First-principles data

Q: What does r²SCAN+rVV10 give for a 2D sheet of MoTaSe2S2?
A: The DOS within ~0.2 eV of E_F is 0.439 states/eV per atom.

Task: estimate the GGA-PBEsol result for Zr2La2O7 (space group Cmc2_1).
Answer: V/N 15 Å3/atom
When Zr2La2O7 (Fd-3m) is measured, the volume is 14.35 Å³/atom (diffraction).